DFT-PBEsol gives monoclinic Al1 Ga1 O6 Sc2 in Cm a theoretical direct band gap of 3.829 eV.
rev-vdW-DF2 gives HfTiS4 in P2/m (+2.25% shear strain between [010] and [001]) (remark: without LO-TO splitting) a top zone-centre optical mode of 347 1/cm.
DFT-PBE gives α-quartz BeF2 in P3121 (+0.75% shear strain between [11-20] and [0001]) a lowest zone-center optical phonon frequency (negative if imaginary) of 78.44 1/cm, a ⟨ε∞⟩ of 1.774 and a polarization-averaged long-wavelength refractive index of 1.332. In the lab, unstrained BeF2 (amorphous) shows a refractive index of 1.275 (at 589 nm).
PBE+D3(BJ) predicts that monoclinic S1 Se3 Sn2 in C2/m (+1% (100) biaxial strain) has a volume per atom of 25 Å³/atom.
DFT-PBE predicts that monoclinic Al1 As6 Ga5 in Cm (-1.5% (001) biaxial strain) has a hole effective mass (harmonic mean over directions) of 0.084 m0, an energy relative to the unstrained structure of 5.188 meV/atom and a ⟨σ∥⟩ (tension positive) of -2.340 GPa.
SCAN predicts that tetragonal B2 Si1 Ti5 in I4/mcm (fixed V₅B₂Si cell) has a DOS near EF (about ±0.4 eV) of 1.056 states/eV per atom.
PBE+D3(BJ) predicts that Pt3TeSe5 in P3m1 (+4.5% biaxial strain in the (0001) plane, other dimensions held) has an energy relative to the unstrained structure of 55.27 meV/atom and a ⟨σ∥⟩ (tension positive) of 8.973 GPa.
DFT-PBEsol gives orthorhombic Hf2 O8 Ti1 W1 in Pmmm a longest O bond length in the first coordination shell of 2.089 angstrom.
DFT-PBEsol gives wurtzite cadmium telluride in P6₃mc (remark: without LO-TO splitting) a top zone-centre optical mode of 145 1/cm. Experimentally, CdTe (F-43m) has a highest zone-centre phonon of 141 cm⁻¹ (Raman scattering).
EAM (force field) gives tetragonal Co1 Fe2 Ni2 in I4mm (remark: doubtful: it relaxed to a cell whose proportions differ from the given one's by over 8%) a volume per atom of 11 Å³/atom.
PET-OMat-S (machine-learned potential) gives tetragonal Cd1 Sc2 Te4 in I-4 a volume per atom of 38 Å³/atom.
DFT-PBEsol gives a sheet of WMoS3Se (+0.8% uniaxial strain in its plane, at right angles to a shortest lattice vector) (remark: doubtful) an ionization energy of 5.9 eV.
DFT-PBEsol gives monoclinic Ca1 La2 O6 Ti1 in P2₁/c (uniaxial strain ∥ [010]: -1.5%) an energy relative to the unstrained structure of 1.438 meV/atom and a σ_uniaxial (tensile > 0) of -2.179 GPa.
DFT-r2SCAN predicts that monoclinic In1 N2 Sc1 in Cm (remark: doubtful: it includes the strain energy of another functional's geometry) has a formation energy of -1.0 eV per atom.
DFT (LDA) predicts that orthorhombic B2 In1 P3 in Cmcm has a DOS near EF (about ±0.4 eV) of 0.177 states/eV per atom.
GW (G0W0@LDA) predicts that Na2Mg2CS in P4mm has a theoretical direct band gap of 1.491 eV.